DFT results

crystal & symmetry & case & functional & remark & result & experiment \\
\hline
aluminum(III) oxide & Cmc21, no. 36 & +1% biaxial strain in the (001) plane & HSE & - & calculated E_gap 5.92 eV & unstrained Al2O3 (phase not stated): band gap 8.7 eV (approximate value) \\
K2MgSiTe4 & I-4 & - & r²SCAN & - & heat of formation -0.85 eV/atom & - \\
ordered Ge0.75Si0.25 & P-4m2, no. 115 & at 2 GPa & GFN1-xTB (tight binding) & - & calculated direct band gap 0.269 eV & - \\
Ti6CN5 & R32, no. 155 & - & r²SCAN & - & heat of formation -1.38 eV/atom & - \\
magnesium selenate & I-4, no. 82 & - & revTPSS & - & conduction-band effective mass 0.72 m_0 & - \\
SrTi2C2 & I4/mmm, no. 139 & - & HSE & without LO-TO splitting & highest optical phonon frequency at Γ 574 1/cm & - \\
CrB-type YGe & Cmcm, no. 63 & +3.6% shear strain between [010] and [100] & DFT-LDA & without LO-TO splitting & highest optical phonon frequency at Γ 216 1/cm & - \\
ordered TaZr0.75Ti0.25Si & C2/m, no. 12 & - & r²SCAN & - & mean interatomic distance between titanium and its 8 nearest neighbouring atoms 2.683 Å; mean interatomic distance between zirconium and its 8 nearest neighbouring atoms 2.722 Å & - \\
SrCaCuGa & Amm2, no. 38 & - & HSE & doubtful: it includes the strain energy of another functional's geometry & heat of formation -0.23 eV/atom & - \\
ordered Si0.5Ge0.5 & R3, no. 146 & at 5 GPa & GFN1-xTB (tight binding) & - & DOS near EF (about ±0.2 eV) 0.122 states/eV per atom & - \\
Au2ZnSiTe4 & I-4, no. 82 & - & r²SCAN & - & heat of formation -0.16 eV/atom & - \\
CaBi & P63/mmc & +1.6% biaxial strain in the (0001) plane, other dimensions held & GGA-PBEsol & doubtful & strain energy 4.517 meV per atom & - \\
ordered Ga2Te0.5S1.5Se & Cm, no. 8 & - & GGA-PBEsol & - & volume per atom 26.5 A^3/atom & - \\
Rb2AcYTeS3 & Pm, no. 6 & - & TM & - & hole effective mass (harmonic mean over directions) 0.553 m_0; mixing enthalpy with respect to P2/m Rb2AcYTe4 and P2/m Rb2AcYS4 16.48 meV per atom & - \\
ordered Mg0.75Zn0.25O & Pmm2, no. 25 & - & GGA-PBEsol & - & heat of formation -2.43 eV/atom & - \\
L12 TiAl3 & Pm-3m & +0.5% uniaxial strain along [110] & GGA-PBEsol & without LO-TO splitting & highest optical phonon frequency at Γ 352 1/cm & - \\
Ti2CuAl3 & Cmmm, no. 65 & - & EAM (force field) & doubtful: it relaxed to a cell whose proportions differ from the given one's by over 8% & incompressibility 77 GPa & - \\
Rh2CuAl & P4/mmm & - & r²SCAN & - & min. optical phonon freq. at Γ (imag. as negative) 99.94 1/cm & - \\
AgCuSb & F-43m, no. 216 & -4.5% biaxial strain in the (001) plane, other dimensions held & r²SCAN & - & calculated E_gap 0.00 eV & - \\
Zr2TiNbN4 & P3m1, no. 156 & - & HISS & - & volume per atom 10.8 A^3/atom & - \\
Sr2SbSnAs & P21/m & - & rMS-RPBEl & - & calculated E_gap 0.31 eV & - \\
VIr3 & Pm-3m & -1.5% uniaxial strain along [001] & HSE & - & volume per atom 13.5 A^3/atom & unstrained VIr3 (Pm-3m): volume 13.85 Å³/atom (diffraction) \\
SrCaCl4 & P4/mmm & 1 + 1 superlattice & HSE06+BSE & - & 589 nm refractive index with excitonic contributions included 1.928 & - \\
SrCd2O3 & P-3m1, no. 164 & - & N12-SX & - & calculated E_gap 2.21 eV & - \\
LaC & I-43m, no. 217 & - & SOGGA & - & volume per atom 28.2 A^3/atom & - \\
HgSc4As4Se & R3m & - & GGA-PBEsol & doubtful & hole effective mass (harmonic mean over directions) 2.225 m_0 & - \\
CaAg2Sn & Fm-3m, no. 225 & - & HSE & doubtful & average electron speed at the Fermi level 10.71 10⁵ m/s & - \\
Sr2YS3 & P-3m1, no. 164 & - & r²SCAN & - & DOS near EF (about ±0.2 eV) 0.241 states/eV per atom; directionally averaged bare plasma frequency 3.213 eV; Drude ħω_p (ab-plane component) 3.789 eV; unscreened plasma frequency along c 1.505 eV; mean ρ0 × λ over crystal directions 31.02 10⁻¹⁶ Ω m²; (ρλ)_ab 22.38 10⁻¹⁶ Ω m² & - \\
Ga2AlN2P & Cm, no. 8 & - & r²SCAN & - & heat of formation -0.67 eV/atom & - \\
BaLaO2Cl & P4mm, no. 99 & - & BLYP & - & conduction-band effective mass 0.56 m_0 & - \\
Zn2SO & Pm, no. 6 & - & MACE-MPA-0 (machine-learned potential) & - & heat of formation -1.13 eV/atom & - \\
Ga4AlSb5 & Imm2 & - & HSE & - & calculated E_gap 0.99 eV & Al0.2Ga0.8Sb (alloy, F-43m): band gap 0.94 eV (300 K, cast ingot, p-type 8.6e17 to 2.8e18 cm-3, optical) \\